When rock-salt caesium chloride [Fm-3m] is calculated with GGA-PBE, the V/N is 44.3 Å3/atom. Experiment gives it a volume of 43.24 Å³/atom (diffraction).